DFT results

r2SCAN meta-GGA predicts that TlF (space group Fm-3m) has a calculated bandgap energy of 2.21 eV.
PBE+D3(BJ) predicts that LiIn (space group Fd-3m) (remark: doubtful) has a density of electronic states g(E) within roughly 0.2 eV on either side of the Fermi level of 0.196 states/eV per atom.
GGA-PBE gives SnOHCl (space group Pmm2) (on the lattice of TiOHCl) a mean nearest-neighbor separation of 1.606 angstrom and an average Sn-site bond length (6 nearest neighbors) of 2.478 angstrom.
r2SCAN meta-GGA gives Co₇Pd₃ (space group P3m1) a density of electronic states g(E) within roughly 0.2 eV on either side of the Fermi level of 0.670 states/eV per atom, a spin polarization ratio near the Fermi energy of -61.52 % and a largest local magnetic moment (spin contribution) of 2.091 Bohr magnetons.
PW91 gives VSiC₂ (space group P3m1) a density of electronic states g(E) within roughly 0.4 eV on either side of the Fermi level of 0.415 states/eV per atom, a spin polarization ratio near the Fermi energy of 19.68 % and a largest local magnetic moment (spin contribution) of 0.652 Bohr magnetons.
DFT-LDA gives TmSb (space group Fm-3m) an average Fermi velocity of 0.815 10⁵ m/s, a spin polarization ratio near the Fermi energy of -89.31 % and a largest local magnetic moment (spin contribution) of 1.539 Bohr magnetons.
DFT-LDA gives Cd₂SSe (space group P4/mmm) (at 4 GPa) a density of electronic states g(E) within roughly 0.2 eV on either side of the Fermi level of 0.155 states/eV per atom and an average Fermi velocity of 4.075 10⁵ m/s.
GGA-PBEsol predicts that a nanosheet of PtZrSSe₃ (-0.75% biaxial strain in its plane) (remark: doubtful) has an ionisation energy of 5.31 eV.
r2SCAN meta-GGA gives Ag₃NbS₄ (space group P4̄3m) a bulk modulus B0 of 25 GPa.
r2SCAN meta-GGA predicts that wurtzite gallium antimonide (remark: without LO-TO splitting) has a highest-frequency Γ mode without LO–TO splitting of 227 cm-1. In the lab, GaSb (F-43m) shows a highest zone-centre phonon of 226 cm⁻¹ (by Raman scattering, on a bulk sample).
revPBE gives SnGe₂ (space group C2/m) (+3% biaxial strain in the (001) plane) a density of electronic states g(E) within roughly 0.2 eV on either side of the Fermi level of 0.062 states/eV per atom.
rSCAN gives GeSb₂SeTe₃ (space group Imm2) (at 2 GPa) a calculated bandgap energy of 0.00 eV.
PET-MAD-S 1.6 (machine-learned potential) predicts that Ge₂Si (space group P3m1) (-1.5% uniaxial strain along [11-20]) has a cell volume per atom of 21.7 Å³/atom.
GGA-PBEsol predicts that GeSi₂N₄ (space group P2₁/m) (-0.5% biaxial strain in the (010) plane) has a lattice parameter along the a axis of 7.709 angstrom, a lattice parameter b of 2.971 angstrom, a lattice parameter c of 7.734 angstrom, a ρ_calc of 3.987 g/cm3, a mean nearest-neighbor separation of 1.744 angstrom and a minimum first-shell distance around Si of 1.726 angstrom.
PET-OMat-S+D3(BJ) (machine-learned potential) gives In₂Ga₂SSe₃ (space group P3m1) a cell volume per atom of 26.1 Å³/atom.
PW91 gives Si₂GeSn (space group P3m1) (+2% biaxial strain in the (0001) plane) a cell volume per atom of 26.0 Å³/atom.
GGA-PBEsol predicts that Cs₂RbI₃ (space group I4/mmm) (+3% uniaxial strain along [001]) has a cell volume per atom of 54.9 Å³/atom.
GGA-PBEsol predicts that TaVO₅ (space group P2₁/m) has a minimum first-shell distance around Ta of 1.887 angstrom and a longest center-to-vertex distance in the Ta coordination polyhedron of 2.225 angstrom.
r2SCAN meta-GGA predicts that K2SnAs2 (space group Ibam) (remark: doubtful) has a me* of 0.19 mₑ.
AM05 predicts that Ba2ZrRuO6 (space group P4/mmm) (remark: not the ground state) has a magnetic moment of 0.03 Bohr magnetons per atom.
GGA-PBE gives TiTa (space group Cmmm) (-2.4% uniaxial strain along [100]) a longest center-to-vertex distance in the Ta coordination polyhedron of 2.840 angstrom and a mean strain normal to the load axis of 1.067 %.
HSE06@PBE predicts that cubic perovskite RbZnF3 (space group Pm-3m) (+1.5% biaxial strain in the (111) plane) has a calculated bandgap energy of 5.98 eV.
PBE+U gives Fe3Bi4O6F6 (space group I-43m) a magnetic moment of 0.21 Bohr magnetons per atom.
GGA-PBEsol predicts that Ba₃TiO₅ (space group I4/mcm) (remark: doubtful: it includes the strain energy of another functional's geometry) has an E_form of -2.96 eV per atom.
optB88-vdW gives TaMo (space group Pm3̄m) a density of electronic states g(E) within roughly 0.2 eV on either side of the Fermi level of 0.608 states/eV per atom.
GGA-PBE gives a nanosheet of lead monoxide a mean nearest-neighbor separation of 2.348 angstrom, a vertical height h between the lowest and highest atoms of 2.388 angstrom, a lattice parameter along the a axis of 4.045 angstrom and an average Pb-site bond length (4 nearest neighbors) of 2.348 angstrom.
HSE06@PBE gives AuInI4 (space group C2/m) (remark: doubtful: the step to a band edge, which was taken from another method's bands, may not hold here) a calculated bandgap energy of 0.84 eV.
GGA-PBE gives SrCd2Sb2 (space group P-3m1) a lattice parameter along the a axis of 4.794 angstrom, a lattice parameter c of 7.895 angstrom, a ρ_calc of 5.876 g/cm3, a mean nearest-neighbor separation of 3.015 angstrom, a minimum first-shell distance around Sb of 2.919 angstrom and a longest center-to-vertex distance in the Sb coordination polyhedron of 3.399 angstrom. Experiment gives it a = 4.709, c = 7.822 Å (diffraction).
GW (G₀W₀@PBE) gives cubic perovskite barium titanium oxide (+2.25% shear strain between [110] and [001]) a calculated bandgap energy of 2.97 eV. Experimentally, unstrained BaTiO3 (Pm-3m) has a band gap of 3.41 eV (thermal gap from high-temperature equilibrium conductivity (above 600 C), conductivity minimum vs PO2).
r2SCAN meta-GGA gives TaW (space group Cmmm) a polycrystalline P-wave velocity of 4.436 km s⁻¹, a transverse elastic wave velocity in the polycrystal of 2.050 km s⁻¹ and a Debye temperature derived from elastic moduli of 268.1 K.
GGA-PBEsol gives Ga4Al2N3P3 (space group P3m1) (+2% biaxial strain in the (0001) plane) a cell volume per atom of 15.6 Å³/atom.
GFN1-xTB (tight binding) predicts that Si₆CGe₅ (space group P3m1) (-3% biaxial strain in the (0001) plane) has a cell volume per atom of 20.1 Å³/atom.